DFT results

ZnZr3 in P63/mmc, #194 was studied in r2SCAN meta-GGA (remark: doubtful), where its phonon-limited resistivity at 300 K equals 126.1 μΩ cm. Experiment gives unstrained LuNi2B2C (I4/mmm) a resistivity of 36 μΩ cm (single crystal, 300 K, dc transport). Within r2SCAN meta-GGA, lutetium nickel borocarbide (LuNi2B2C) in I4/mmm, #139 (+0.5% axial strain in the [001] direction) is found to have a phonon-limited resistivity at 300 K of 47.0 μΩ cm. Within r2SCAN meta-GGA, Ti3InGa2 in P4/mmm is found to have a phonon-limited resistivity at 300 K of 16.4 μΩ cm. Measurements on Ti2InC (P63/mmc) find a resistivity of 20 μΩ cm (300 K). Ti2InC in P63/mmc, #194 was studied in DFT (PBEsol), where its phonon-limited resistivity at 300 K equals 11.5 μΩ cm. Within r2SCAN meta-GGA, AuSb in Cmcm, #63 is found to have a phonon-limited resistivity at 300 K of 15.7 μΩ cm. Within r2SCAN meta-GGA, BaRuZnGe2 in I-4m2, #119 is found to have a phonon-limited resistivity at 300 K of 40.1 μΩ cm. Sr2CaCu in P4mm, #99 (keeping the Sr2CaAu lattice) was studied in r2SCAN meta-GGA, where its phonon-limited resistivity at 300 K equals 22.1 μΩ cm. Within DFT (PBEsol), PdIn in P213 is found to have a phonon-limited resistivity at 300 K of 12.4 μΩ cm. Within DFT (PBEsol), Ga2AlN2P in P3m1, #156 ((11-20)-plane biaxial strain: -1%) (remark: doubtful) is found to have a phonon-limited resistivity at 300 K of 45.5 μΩ cm. Within DFT (PBEsol), WAgPtNi in I-4m2, #119 is found to have a phonon-limited resistivity at 300 K of 37.1 μΩ cm. Ir2RhPt in I-4m2, #119 was studied in DFT (PBEsol), where its phonon-limited resistivity at 300 K equals 7.7 μΩ cm. Within DFT (PBEsol), Ti2AuC in R3m, #160 is found to have a phonon-limited resistivity at 300 K of 78.6 μΩ cm. Within r2SCAN meta-GGA, AgCu2Al in I4/mmm is found to have a phonon-limited resistivity at 300 K of 5.0 μΩ cm. Within r2SCAN meta-GGA, VW2MoSi8 in Pmmm, #47 is found to have a phonon-limited resistivity at 300 K of 26.0 μΩ cm. Within DFT (PBEsol), WMoRu3Ag3 in Amm2, #38 (keeping the WMoRu3Ir3 lattice) is found to have a phonon-limited resistivity at 300 K of 33.8 μΩ cm. Sc3PtZn3Si2 in P-62m, #189 was studied in r2SCAN meta-GGA, where its phonon-limited resistivity at 300 K equals 43.6 μΩ cm. Zr3C2S in P63/mmc was studied in r2SCAN meta-GGA, where its phonon-limited resistivity at 300 K equals 19.1 μΩ cm. Within r2SCAN meta-GGA, Y3CoAl3Si2 in P-62m is found to have a phonon-limited resistivity at 300 K of 34.7 μΩ cm. Within DFT (PBEsol), TiMoCAs in P-6m2 is found to have a phonon-limited resistivity at 300 K of 46.2 μΩ cm. Zr4Mo in I4/m, #87 was studied in DFT (PBEsol), where its phonon-limited resistivity at 300 K equals 55.8 μΩ cm. Within r2SCAN meta-GGA, AuPt3 in Pmmm, #47 (keeping the RhPt3 lattice) is found to have a phonon-limited resistivity at 300 K of 9.2 μΩ cm. Zr6AuP2 in P-62m, #189 was studied in DFT (PBEsol), where its phonon-limited resistivity at 300 K equals 56.1 μΩ cm. Within DFT (PBEsol), RuPdSi2 in P4/mmm, #123 is found to have a phonon-limited resistivity at 300 K of 26.2 μΩ cm. Within r2SCAN meta-GGA, Ti2V2Pt in I4/mmm, #139 is found to have a phonon-limited resistivity at 300 K of 37.8 μΩ cm.